Benchmark for K2Au2P2Se6 (C2/m)

Band gap: calculated: LDA 0.99 eV; optB86b-vdW 0.86 eV; r²SCAN 1.34 eV; HSE 1.76 eV; ωB97X 6.53 eV; r2SCAN+rVV10 1.24 eV; mBJ 1.92 eV; GGA-PBEsol 0.70 eV; mTASK 2.46 eV | lab: 1.93 eV (powder, 295 K, diffuse reflectance absorption edge)